DFT results

LaNiGa3 (I-4m2) | LDA | density of electronic states g(E) within roughly 0.2 eV on either side of the Fermi level: 0.476 states/eV per atom
HgMoO4 (C2/c), +0.8% uniaxial strain along [100] | HSE | theoretical lowest direct band-gap energy E_dir: 3.750 eV
monoclinic AlNb₂MoW₂ (C2/m, no. 12) | GGA-PBEsol | average distance between Mo and its 8 nearest neighbours: 2.766 angstrom | average distance between W and its 8 nearest neighbours: 2.746 angstrom
rhombohedral B₇N₆As (R3m, no. 160) | GGA-PBEsol | min. optical phonon freq. at Γ (imag. as negative): 73.07 1/cm
orthorhombic ordered Hf₀.₅Zr₀.₅SnO₄ (Immm, no. 71) | GGA-PBEsol | average ε∞: 4.690 | directionally averaged long-wavelength refractive index: 2.166
tetragonal Ni₂AuSi (P4/mmm, no. 123) | GGA-PBEsol | formation enthalpy: -0.21 eV/atom
rhombohedral Ti₂Ge₃C₅ (R3m, no. 160) | GGA-PBEsol | formation enthalpy: 0.18 eV/atom
orthorhombic MnGa (Cmcm, no. 63) | vdW-DF-cx | density of electronic states g(E) within roughly 0.2 eV on either side of the Fermi level: 0.554 states/eV per atom | ⟨vF⟩: 3.544 10⁵ m/s | spin polarisation near the Fermi level: -9.16 % | maximum local spin moment: 2.519 μ_B
In3AlP3As (Amm2), +1.2% biaxial strain in the (010) plane | SCAN+rVV10 | volume: 25.1 Å3/atom
tetragonal Mg₂AgInS₄ (I4̄2m, no. 121) | r²SCAN (remark: without LO-TO splitting) | highest-frequency Γ mode without LO–TO splitting: 344 1/cm
2H-ScCuO2 (P63/mmc) | GGA-PBEsol | volume: 12.6 Å3/atom [measured: volume 12.74 Å³/atom (290 K, diffraction)]
monoclinic Ba₂AuIn₃ (Cm, no. 8) | MS0 | density of electronic states g(E) within roughly 0.2 eV on either side of the Fermi level: 0.706 states/eV per atom
monoclinic Nb₅Mo₃C₄ (Cm, no. 8) | optB88-vdW | density of electronic states g(E) within roughly 0.4 eV on either side of the Fermi level: 0.456 states/eV per atom
tetragonal LaCuNiP₂ (I4̄m2, no. 119) | GGA-PBEsol | elastic modulus C33: 107.1 GPa | elastic modulus C44: 40.73 GPa | ħω_p (directional average): 4.147 eV | Drude ħω_p (ab-plane component): 4.062 eV | ωp ∥ c: 4.311 eV | direction-averaged ρλ: 13.15 10⁻¹⁶ Ω m²
tetragonal BeZnGe₂N₄ (I4̄, no. 82) | HSE | theoretical energy band gap: 3.82 eV
hexagonal YTi₂Al₆ (P6/mmm, no. 191), using the YSc₂Al₆ cell parameters | r²SCAN | density of electronic states g(E) within roughly 0.2 eV on either side of the Fermi level: 0.488 states/eV per atom
rhombohedral Sb₂S₂Se (R3̄m, no. 166), at 3 GPa | LDA (remark: without LO-TO splitting) | highest-frequency Γ mode without LO–TO splitting: 289 1/cm
tetragonal BeIn₂SiN₄ (I4̄2m, no. 121) | GGA-PBEsol | min. optical phonon freq. at Γ (imag. as negative): 153.2 1/cm | average ε∞: 6.327 | directionally averaged long-wavelength refractive index: 2.515
ZrSnSSe3 (P3m1), at 1.5 GPa | r2SCAN+rVV10 | volume: 24.2 Å3/atom
BaMoO4 (Cmcm) | PET-OMat-S (machine-learned potential) | min. optical phonon freq. at Γ (imag. as negative): 11.55 1/cm
CaCo2SiGa (I4mm) | MACE-MPA-0 (machine-learned potential) | bulk elastic modulus: 85 GPa
Pb5STe4 (R3m) | HSE | theoretical energy band gap: 1.02 eV
orthorhombic BiSbO₃ (Pna2₁, no. 33), +3% strain along the [100] axis, no transverse cell relaxation | GGA-PBEsol | static k value: 28.0
tetragonal CeNi₂B₂C (cerium nickel borocarbide) (I4/mmm, no. 139) | r²SCAN | volume: 11.1 Å3/atom